Calculated properties

1. Hg2SeTe (R3m): PET-OMat-S (machine-learned potential) mean atomic volume 34 A^3/atom
2. zinc-blende Si0.5Ge0.5: PBEsol electron effective mass m* 0.27 m₀
3. BaCaO8Pt3 (R3m): LDA directionally averaged hole effective mass (harmonic mean) 2.622 m₀
4. 2H-SiC (P63mc), started as wurtzite: WC formation energy -0.3 eV/atom [lab value: SiC (phase not stated): formation enthalpy = -65.3 kJ/mol (298 K)]
5. S4Se4Sn3Ti (C2/m), +2.4% [001] uniaxial strain: r²SCAN+rVV10 calculated E_gap 0.4 eV
6. GePtRuSi (P21), -2.25% isotropic strain within the (010) plane: PBE energy difference ΔE with respect to the unstrained lattice 10.59 meV per atom, average in-plane normal stress (+ tensile, − compressive) -5.077 GPa
7. cubic LaO3Ti: LDA mean atomic volume 12 A^3/atom [lab value: volume = 12.05 Å³/atom (diffraction)]
8. CrFe2Hf (P4/mmm), -3.6% [001] uniaxial strain: PW91 mean atomic volume 13 A^3/atom
9. Ni3Cu3Sn2 (Pmm2), +3% shear strain between [010] and [001]: PET-OMAD-S (machine-learned potential) energy difference ΔE with respect to the unstrained lattice 1.422 meV per atom, shear stress 1.305 GPa
10. CuPt-ordered InP0.5As0.5, +1% isotropic strain within the (0001) plane: PBEsol mean atomic volume 27 A^3/atom
11. ordered W0.25Mo0.75S2 (Imm2): GFN1-xTB (tight binding) (remark: doubtful: it relaxed to a cell whose proportions differ from the given one's by over 8%) mean atomic volume 18 A^3/atom
12. zinc-blende OZn, +0.8% [111] uniaxial strain: PBE length of lattice vector a 4.624 Å, mass density 5.468 g/cm3, mean nearest-neighbour distance 2.002 Å, shortest Zn–X distance (X in the first shell) 2.002 Å, longest Zn–X distance (X = first-shell neighbor) 2.004 Å, average Poisson strain -0.230 % [lab value: unstrained OZn (P63mc): density = 5.606 g/cm³ (bulk); unstrained OZn (zinc-blende, F-43m): a = 4.47 Å]
13. C2CrMoTe2 (P2/m): PBEsol formation energy 0.7 eV/atom
14. MnO4Sb (C2221): PBE+U total magnetic moment per atom 0.7 Bohr magnetons per atom
15. Al2PSb (P-4m2), +2.4% uniaxial strain along [100]: PBE+D3 lowest zone-center optical phonon frequency (negative if imaginary) 96.93 cm^-1
16. NaCl-type BrLi: GW (G0W0 from PBE) calculated E_gap 7.4 eV [lab value: band gap = 7.9 eV]
17. B2Mo3P2W3 (Amm2): SCAN (remark: doubtful: it includes the strain energy of another functional's geometry) formation energy -0.2 eV/atom
18. GeHgNi2 (Fm-3m): PBEsol lowest zone-center optical phonon frequency (negative if imaginary) 127.8 cm^-1
19. FeSi-type CoSi, +0.8% isotropic strain within the (111) plane: PBEsol mean atomic volume 11 A^3/atom
20. GdLiOS (P4/nmm), -0.5% isotropic strain within the (001) plane: PBE length of lattice vector a 3.860 Å, cell parameter along the c axis 8.653 Å, mass density 5.467 g/cm3, mean nearest-neighbour distance 2.345 Å, shortest S–X distance (X in the first shell) 2.425 Å, longest S–X distance (X = first-shell neighbor) 2.425 Å
21. Pt2SnTe6 (P-3m1): rev-vdW-DF2 length of lattice vector a 4.114 Å, cell parameter along the c axis 16.53 Å, mass density 8.736 g/cm3, mean nearest-neighbour distance 2.824 Å
22. TiO2 (Fd-3m), -1.5% biaxial strain in the (110) plane: PBEsol mean electronic dielectric constant ε_∞ 3.223, mean long-wavelength refractive index 1.795 [lab value: unstrained TiO2 (phase not stated): refractive index = 2.58; unstrained TiO2 (rutile, P42/mnm): electronic permittivity = 7.37 (weighted mean over directions)]
23. SSe3TiW (P3m1): r²SCAN+rVV10 density of states within about 0.2 eV of the Fermi energy 0.139 states/eV per atom
24. O2SeY2 (I4/mmm): HSE06@PBE calculated E_gap 3.2 eV